Simulation summary

When Hf2RhAl3 [R-3m] is calculated with LDA (VWN), the density of states within about 0.2 eV of the Fermi energy is 0.821 states/eV per atom. When Pb3ZnS3Te [Pm] is calculated with r2SCAN meta-GGA, the average distance from the Pb site to its 4 nearest neighbors is 2.935 Å. We ran r2SCAN+D3(BJ)-ATM on γ-Ba4Ta2O9 [P63/m, no. 176] and found that its calculated lowest direct band-gap energy E_dir is 4.608 eV. When niobium gallium carbide MAX phase [P63/mmc, no. 194] (+0.8% biaxial strain in the (10-10) plane) is calculated with r2SCAN+D3(BJ)-ATM, the density of states within about 0.2 eV of the Fermi energy is 0.417 states/eV per atom, the strain-induced change in total energy is 2.002 meV per atom and the mean in-plane stress σ∥ (positive = tensile) is 2.816 GPa. We ran DFT (PBEsol) on Cs2H2FCl3 [Fmm2, no. 42] (-2.4% uniaxial strain along [100]) and found that its mean atomic volume is 27 Å³ per atom. We ran PET-MAD-S 1.6+D3(BJ) (machine-learned potential) on Mg2PH [R-3m] and found that its E_form is -0.5 eV per atom. When TaMoS3Te [P3m1, no. 156] is calculated with r2SCAN+D3(BJ), the lowest zone-center optical phonon frequency (negative if imaginary) is 25.62 cm-1. We ran PET-OMAD-S (machine-learned potential) on Sn4PbSe5 [I4/m, no. 87] and found that its lowest zone-center optical phonon frequency (negative if imaginary) is 10.18 cm-1. We ran HSE06+BSE on SiH3I [Pmn21, no. 31] and found that its lowest direct exciton binding energy is 1.391 eV, its lowest bright exciton energy is 3.416 eV and its n_BSE(589 nm) is 1.901. When HgF [I4/mmm] (at 2 GPa) is calculated with rVV10, the mean atomic volume is 18 Å³ per atom. Experiment gives HgF (I4/mmm) at ambient pressure a volume of 18.25 Å³/atom (diffraction). We ran HSE06 hybrid DFT on Nb2Mo3 [R-3m, no. 166] (at 6 GPa) and found that its calculated band gap is 0.0 eV. We ran PET-OMat-S (machine-learned potential) on Sc3As2 [R-3m] (remark: without LO-TO splitting) and found that its highest optical phonon frequency at Γ is 253 cm-1. We ran HSE06+D3(BJ) on HSbS2 [C2/m, no. 12] (+2.4% biaxial strain in the (010) plane, other dimensions held) and found that its calculated lowest direct band-gap energy E_dir is 2.200 eV, its strain-induced change in total energy is 3.502 meV per atom and its mean in-plane stress σ∥ (positive = tensile) is 1.057 GPa. When zinc silicon nitride (ZnSiN2) [I-42d, no. 122] is calculated with r2SCAN meta-GGA (remark: without LO-TO splitting), the highest optical phonon frequency at Γ is 894 cm-1. We ran DFT (PBEsol) on Sr2AuAs [R3m, no. 160] (remark: doubtful: the gap is so narrow that the bands may be inverted) and found that its effective mass of electrons is 0.38 m0. When Y3AsTe2 [P-3m1, no. 164] is calculated with PET-OMat-S (machine-learned potential), the mean atomic volume is 28 Å³ per atom. We ran TM on Ti4C3N [Cmmm, no. 65] and found that its density of states within about 0.2 eV of the Fermi energy is 0.222 states/eV per atom. When Zn2GeSeS3 [Cm, no. 8] is calculated with GW (G0W0@PBEsol), the calculated band gap is 3.3 eV. When Ba3SeTe2 [Immm, no. 71] is calculated with DFT-LDA (remark: doubtful), the effective mass of electrons is 0.37 m0. We ran r2SCAN meta-GGA on Ca4Si2Se7S [Pm] (remark: without LO-TO splitting) and found that its highest optical phonon frequency at Γ is 484 cm-1. We ran DFT (PBEsol) on tellurium(IV) oxide (TeO2) [C2, no. 5] (-1.5% biaxial strain in the (100) plane) (remark: doubtful: it relaxed to a cell whose proportions differ from the given one's by over 8%) and found that its strain-induced change in total energy is 1.554 meV per atom and its mean in-plane stress σ∥ (positive = tensile) is -1.121 GPa. When Ru3CoNi2 [Pmmm, no. 47] (on the lattice of Fe3CoNi2) is calculated with DFT (PBEsol) (remark: without LO-TO splitting), the highest optical phonon frequency at Γ is 315 cm-1. We ran DFT (PBEsol) on Sc4GeSe2S [P2/m] (remark: without LO-TO splitting) and found that its highest optical phonon frequency at Γ is 301 cm-1. When zirconium monosulfide (ZrS) [P4/nmm, no. 129] (-1% biaxial strain in the (001) plane) is calculated with HSE03, the calculated band gap is 0.0 eV. Experiment gives unstrained ZrS (NaCl type, Fm-3m) a band gap of 0 eV (a metal, no gap).